First-principles data

Crystal  Space group  Case  Method  Remark  Result  experiment
Ga2PdRh3  P2/m  -  HISS  -  cell volume per atom 14 A^3/atom  -
Hf3S4Te2  C2/m  +1% equibiaxial strain in (100)  HSE06+D3(BJ)  -  calculated E_gap 0.0 eV  -
Nb3VO10  Pm  -  r2SCAN+D3(BJ)  -  CBM effective mass 1.23 m₀  -
ZnNi2V  P4/mmm  -  r2SCAN  -  ab-plane electron-phonon resistivity at 300 K 15.12 micro-ohm cm; c-axis electron-phonon resistivity at 300 K 9.819 micro-ohm cm; λ 0.293; mean free path of electrons at 300 K 9.071 nm  -
PdHfSi  Pnma  -  r2SCAN  -  cell length a 6.571 Å; b-axis lattice constant 3.863 Å; length of lattice vector c 7.558 Å; ρ_calc 10.84 g/cm3; mean nearest-neighbour (NN) spacing 2.560 Å; shortest distance between palladium and a neighbouring atom 2.477 Å  a = 6.57, b = 3.874, c = 7.565 Å (diffraction, on the paper's own axes)
TeS2  P-3m1  -  rev-vdW-DF2  -  cell volume per atom 24 A^3/atom  -
SnPtPd2  P4/mmm  -  PBEsol  -  wavenumber of the lowest-lying optical phonon at the Brillouin zone centre (negative if imaginary) 101.4 cm^-1  -
AlCu2Ba  C2/m  -  r2SCAN+D3(BJ)-ATM  -  cell volume per atom 23 A^3/atom  -
WZn3N4  I-42m  -  PBEsol  without LO-TO splitting  ω_max(Γ) 875 cm^-1  -
PbSrSO6  P312  -  r2SCAN+rVV10  -  cell volume per atom 13 A^3/atom  -
VLiO2  P63/mmc  fixed LiNbO2 cell  LDA+U  -  calculated minimum vertical band gap 0.817 eV  -
K3RbPo2  P-4m2  -  PET-MAD-S 1.6 (machine-learned potential)  -  B_0 12 GPa  -